Calculated properties

orthorhombic GaAl$_{2}$Sb$_{3}$ in Imm2, -2% uniaxial deformation along [010]
functional: HSE06@PBE
calculated smallest valence-to-conduction band gap at the same k-point: 1.270 eV

wurtzite InAs in P6$_{3}$mc
functional: HSE06
calculated smallest valence-to-conduction band gap at the same k-point: 0.177 eV
experimental value: InAs (wurtzite, P63mc): band gap 0.44 eV (nanostructure, 300 K, polarized photocurrent spectroscopy)

KCsClI in P4/mmm, at 2 GPa
functional: PBEsol+D3
calculated smallest valence-to-conduction band gap at the same k-point: 4.045 eV

monoclinic Be$_{5}$ZnO$_{6}$ in Cm, under biaxial strain of -1% in the (001) plane
functional: PBE
calculated smallest valence-to-conduction band gap at the same k-point: 4.081 eV

monoclinic Pb$_{4}$SnTe$_{5}$ in C2/m, under biaxial strain of +0.5% in the (100) plane
functional: PBEsol
calculated smallest valence-to-conduction band gap at the same k-point: 0.451 eV
experimental value: Pb0.8Sn0.2Te (alloy, Fm-3m): band gap 0.21 eV (300 K, p-type, electrolyte contact, near-surface region, capacitance-voltage extrapolation)

hexagonal Sc$_{2}$YAlO$_{6}$ in P$\bar{6}$m2
functional: vdW-DF-cx
calculated smallest valence-to-conduction band gap at the same k-point: 3.396 eV

cubic YN in Fm$\bar{3}$m, in the LuN lattice
functional: HSE06
calculated smallest valence-to-conduction band gap at the same k-point: 1.304 eV
experimental value: unstrained YN (Fm-3m): smallest direct gap 1.45 eV (powder, optical absorption edge)

ferroelectric LiTaO3 in R3c, +2.4% biaxial strain in the (11-20) plane
functional: GW (G0W0 from PBEsol)
calculated smallest valence-to-conduction band gap at the same k-point: 5.328 eV
experimental value: unstrained LiTaO3 (R3c): smallest direct gap 4.9 eV (298 K)

monoclinic InS in C2/m, under biaxial strain of +3% in the (010) plane
functional: HSE06
calculated smallest valence-to-conduction band gap at the same k-point: 1.692 eV
experimental value: unstrained InS (β, orthorhombic): smallest direct gap 2.58 eV

trigonal MgGeN$_{2}$ in P3m1, -1.5% uniaxial deformation along [0001]
functional: PBEsol
calculated smallest valence-to-conduction band gap at the same k-point: 0.197 eV
experimental value: MgGeN2 (Pna21): band gap 4.28 eV (film, optical transmittance)

argutite (GeO$_{2}$), under biaxial strain of +2.4% in the (001) plane
functional: r2SCAN
calculated smallest valence-to-conduction band gap at the same k-point: 2.305 eV
experimental value: unstrained GeO2 (rutile, P42/mnm): band gap 4.6 eV (single crystal, spectroscopic ellipsometry)

PbSnO3 in Amm2
functional: HSE06@PBE
calculated smallest valence-to-conduction band gap at the same k-point: 3.995 eV
experimental value: PbSnO3 (Fd-3m): band gap 2.8 eV (powder, UV-vis diffuse reflectance)